Calculated properties

Within GGA-PBEsol, tetragonal Ca2Ni2O5 [P4/mmm] is found to have a mean atomic volume of 11.0 Å³ per atom.

orthorhombic Nb8Fe [Fmmm] was studied in GFN1-xTB (tight binding), where its polycrystalline shear modulus in the Voigt-Reuss-Hill approximation equals 39.06 GPa, its Hill-averaged Young's modulus equals 104.3 GPa, its ν (Hill average) equals 0.336, its longitudinal wave velocity of the polycrystalline aggregate equals 4.365 km/s, its polycrystalline shear wave velocity equals 2.171 km/s and its elastic-constant Debye temperature T_D equals 277.9 K.

Within r²SCAN, cubic YCuO3 [Pm-3m] is found to have a ν (Hill average) of 0.298, a longitudinal wave velocity of the polycrystalline aggregate of 7.259 km/s, a polycrystalline shear wave velocity of 3.893 km/s and an elastic-constant Debye temperature T_D of 590.3 K.

Within r2SCAN+D3(BJ), Fe8S4TeSe3 [I4mm] is found to have a mean atomic volume of 17.4 Å³ per atom.

Within LAK, GeC [P-4m2] is found to have a DOS near E_F (about ±0.2 eV) of 0.195 states/eV per atom.

AsTe2 [P-3m1] was studied in GGA-PBEsol (remark: doubtful: the k-mesh, or the interpolation on it, may be too coarse), where its DOS near E_F (about ±0.2 eV) equals 0.670 states/eV per atom and its average Fermi velocity equals 9.406 10⁵ m/s.

orthorhombic TiRh6Al5 [Cmmm] was studied in GGA-PBEsol, where its DOS near E_F (about ±0.4 eV) equals 0.494 states/eV per atom.

Within rVV10, CO2 [Cmce] is found to have a mean atomic volume of 14.0 Å³ per atom. Experimentally, CO2 (Pa-3) has a volume of 14.82 Å³/atom (150 K, diffraction).

Within r²SCAN, PuIr3B2 [P6/mmm] is found to have a formation energy per atom of -0.69 eV atom⁻¹.

Within GGA-PBEsol, rhombohedral Ti2HfVN4 [R3m] is found to have a DOS near E_F (about ±0.2 eV) of 0.490 states/eV per atom.

orthorhombic C2Cl3N [Cmc2_1] (pressurized to 3 GPa) was studied in rVV10, where its mean atomic volume equals 17.1 Å³ per atom.

tetragonal K3MnCl5 [I4/mcm] was studied in PET-OMat-S (machine-learned potential), where its mean atomic volume equals 30.0 Å³ per atom.

Within rev-vdW-DF2, FeS6F2 [P-1] (spins ferromagnetic) is found to have a magnetization M of 0.44 μ_B/atom.

Within mBEEF, tetragonal Ag7Cu [P4/mmm] (-2% (110) biaxial strain) is found to have a DOS near E_F (about ±0.2 eV) of 0.265 states/eV per atom.

L12 MnPt3 (↑↑↓↓) was studied in BEEF-vdW (remark: doubtful), where its energy difference ΔE with respect to the FM-initialised solution equals 17.01 meV per Mn atom.

Within r²SCAN, ScPdSn [P-62m] (-2% uniaxial strain along [0001]) is found to have a mean atomic volume of 19.4 Å³ per atom.

Within vdW-DF3-opt1, orthorhombic LaAuZn2Si [Imm2] (+2.4% [100] uniaxial strain) is found to have a DOS near E_F (about ±0.2 eV) of 0.364 states/eV per atom.

tetragonal Au4Ni [I4/mmm] (keeping the Pd4Ni lattice) was studied in r²SCAN, where its DOS near E_F (about ±0.2 eV) equals 0.437 states/eV per atom.

monoclinic Sb2STe2 [P2/m] (+1% [010] uniaxial strain) was studied in rev-vdW-DF2, where its calculated E_g equals 0.00 eV.

Within GGA-PBEsol, hexagonal ZnTe [P6_3mc] (wurtzite-type initial configuration) is found to have an energy per atom referenced to form 1 in space group P63mc of 2.52 meV per atom.

Within HSE06, Sr3MoO6 [C2/m] is found to have a calculated direct band gap of 3.787 eV.

tetragonal MgPd4Au4 [I4/mmm] was studied in GGA-PBEsol, where its formation energy per atom equals -0.29 eV atom⁻¹.

Within HSE06@PBE, cubic Rb4MoS4 [P-43m] (strained +1.2% in shear between [110] and [001]) is found to have a magnetization M of 0.22 μ_B/atom.

tetragonal Mo2Ag2CuAl3 [P4mm] was studied in PET-OMat-S (machine-learned potential), where its elastic modulus C44 equals 52.58 GPa and its ν (Hill average) equals 0.339.